Calculated properties

1. α-MoNa2O4: DFT-r2SCAN scattering efficiency of the strongest Raman line above 50 cm⁻¹ 105.3 10⁻⁹ per cm and steradian, scattering efficiency of all the Raman lines above 50 cm⁻¹, longitudinal ones aside 259.9 10⁻⁹ per cm and steradian, share of the strongest Raman line in the spectrum's area 41 %, highest vibration at Γ, without the longitudinal shift 910 cm⁻¹ [measured: highest zone-centre phonon 888 cm⁻¹ (cubic spinel, powder, 300 K, Raman spectroscopy)]